DFT results

We ran r2SCAN meta-GGA on NaEuIrH₆ in F4̄3m, cubic and found that its calculated least direct gap is 0.16 eV. When La₂CuAg in Amm2, orthorhombic is calculated with Meep, on r2SCAN, the wire-grid extinction ratio at 193 nm is 14.8 dB and the wire-grid transmittance at 193 nm is 25 %. When chalcopyrite-type BeSiP₂ is calculated with r2SCAN's bands fitted to HSE06's (with spin-orbit coupling), the band gap of the bands used, in HSE06 with spin-orbit coupling is 1.85 eV. When SrGa₂Ge₂O₈ in P2₁/c, monoclinic is calculated with HSE06 hybrid DFT, the volume is 14.9 Å³/atom. Experiment gives it a volume of 14.68 Å³/atom (diffraction). When CsLi2BS3 in Pnma is calculated with r2SCAN meta-GGA, the bulk modulus is 24 GPa. When Ca₃Zn₈Al₃ in Immm, orthorhombic is calculated with r2SCAN meta-GGA, the shear modulus is 39 GPa and the Young's modulus is 98 GPa. When Sr₂InTaO₆ in P2₁/c, monoclinic is calculated with r2SCAN meta-GGA, the bulk modulus is 161 GPa. We ran r2SCAN+rVV10 on Hg₂GeSe₄ in I4̄, tetragonal and found that its energy of formation is -0.28 eV/atom. We ran HSE06+D3 on ZnAlSbTe in R3m and found that its net moment is 0.00 μB/atom. We ran r2SCAN meta-GGA on a (3 3 1)-oriented surface of Y₂Hf₂O₇ pyrochlore and found that its surface energy is 1.31 J/m2. We ran r2SCAN meta-GGA on ErFe₈Al₄ in I4/mmm, tetragonal and found that its bulk modulus is 121 GPa. When Ti₄Co₇Ge₆ in Im3̄m, cubic is calculated with r2SCAN meta-GGA, the bulk modulus is 174 GPa. When ScTi₂N₃ in P3̄m1, trigonal (spin-orbit: if heavy) is calculated with isotropic Eliashberg theory in r2SCAN, the superconducting temperature by isotropic Eliashberg theory is 4.9 K. When elpasolite Rb2NaAlF6 in Fm-3m is calculated with r2SCAN meta-GGA, the net moment is 0.00 μB/atom. We ran vdW-DF-cx on Y₂N in P3̄m1, trigonal and found that its net moment is 0.00 μB/atom. We ran r2SCAN meta-GGA on TbTaO4 in P2/c (temperature: 300) and found that its lattice thermal conductivity along c at 300 K by the Boltzmann equation in r2SCAN is 8.23 W/(m K).